Simulation summary

Within r²SCAN, a (110)-oriented AlSb surface (4.4 Å thick film) is found to have an E_vac − E_VBM of 5.39 eV. Experiment gives it an ionisation energy of 5.22 eV ((110) face).
a (110)-oriented cubic Ta2MoCo surface (#225) (6.7 Å thick film) was studied in PBE, where its surface formation energy equals 2.55 J m⁻².